Simulation summary

We ran PET-OMAD-S (machine-learned potential) on a sheet of zinc chloride (ZnCl2) (+1.5% in-plane biaxial strain) and found that its E(ε) − E(0) is 2.771 meV atom⁻¹ and its avg. in-plane σ2D (tension > 0) is 0.813 N/m.

We ran PBEsol on BaIrPtO6 (#149) (-0.5% equibiaxial strain in (0001)) and found that its magnetic moment is 0.17 Bohr magnetons per atom.

We ran r²SCAN on Mn2Rh3Ge (#164) (at a pressure of 9 GPa) and found that its average volume per atom is 13.2 Å³/atom.

When Nb4GaC2P (P-6m2) (at 3 GPa) is calculated with PBEsol, the average volume per atom is 13.6 Å³/atom.

We ran EAM (force field) on Au6Cu5 (#71) and found that its Voigt–Reuss–Hill shear modulus is 25.59 GPa, its aggregate Young's modulus Y (VRH) is 72.08 GPa, its ν_VRH is 0.408, its speed of sound (longitudinal, polycrystalline) is 3.300 km/s, its vt (polycrystal) is 1.300 km/s and its Debye temperature (elastic) is 178.1 K.

We ran PBEsol on Cs2NaAsF6 (Fm-3m) and found that its speed of sound (longitudinal, polycrystalline) is 3.775 km/s.

When HgB2C8N8 (P-3m1) (at 1.5 GPa) is calculated with HSE06+D3 (remark: doubtful), the hole eff. mass (directional harmonic avg.) is 3.155 m0.

When Li2ZnBr2I2 (#1) is calculated with PET-MAD-S 1.6 (machine-learned potential), the formation energy is -1.39 eV/atom.

We ran r²SCAN on Cu4Hg2SnGeSe8 (Amm2) and found that its formation energy is -0.31 eV/atom.

When ScSbLa2O6 (#146) is calculated with r²SCAN, the computed band gap is 2.73 eV.

When ordered Cd0.25Hg0.75S (#160) is calculated with HSE06, the computed band gap is 0.71 eV.

When TiTa3 (#225) is calculated with RPA@r2SCAN (remark: doubtful: it includes the strain energy of another functional's geometry), the formation energy is 0.08 eV/atom.

We ran r2SCAN+rVV10 on Nb2Ti3S2Se8 (#156) (with the lattice vectors of Nb2Sn3S2Se8) and found that its density of states within about 0.4 eV of the Fermi energy is 0.513 states/eV per atom.

When IrNi (#221) is calculated with PBEsol, the density of states within about 0.2 eV of the Fermi energy is 1.192 states/eV per atom and the average band velocity magnitude at EF is 3.948 10⁵ m/s.

When C6F4Cl2 (#14) is calculated with r2SCAN+D3(BJ)-ATM, the computed band gap is 3.98 eV.

We ran HSE06 on ScHf5 (#8) (at a pressure of 1 GPa) and found that its density of states within about 0.2 eV of the Fermi energy is 0.502 states/eV per atom.

When Ni3Pt4Cu (P4/mmm) (+3% uniaxial strain along [001]) is calculated with HSE06, the density of states within about 0.2 eV of the Fermi energy is 0.349 states/eV per atom, the spin polarization ratio near the Fermi energy is -29.85 % and the maximum spin magnetic moment on a single atom is 1.320 μB.

We ran HSE06+D3 on HCl (Pnma) (remark: doubtful: two programs disagree under rev-vdW-DF2) and found that its average volume per atom is 20.7 Å³/atom. As measured, HCl (Cmc21) has a volume of 19.77 Å³/atom (diffraction).

We ran GFN1-xTB (tight binding) on tungsten diselenide (WSe2) (#187) (remark: doubtful: it relaxed to a cell whose proportions differ from the given one's by over 8%) and found that its hole eff. mass (directional harmonic avg.) is 1.489 m0. In experiments on WSe2 (1H monolayer, P63/mmc), the hole mass is 0.42 m_e (monolayer, doped, scanning SET compressibility).

We ran LAK on wolframite indium niobate ([010] axis strained uniaxially by +1.5%) and found that its computed band gap is 3.63 eV.

When Rb3TaSeTe3 (#160) is calculated with PBEsol, the formation energy is -0.81 eV/atom.

We ran r²SCAN on CrS (P63/mmc) (on the lattice of CrSe) and found that its density of states within about 0.2 eV of the Fermi energy is 0.440 states/eV per atom, its spin polarization ratio near the Fermi energy is 100 % and its maximum spin magnetic moment on a single atom is 3.592 μB. When unstrained CrS (C2/c) is measured, the ordered moment is 3.4 μB (for Cr, 77 K).

We ran PBEsol on Na4In4As3P (P1) and found that its average volume per atom is 26.1 Å³/atom.

We ran mTASK on Ga5N2As2Sb (#160) and found that its computed band gap is 0.00 eV.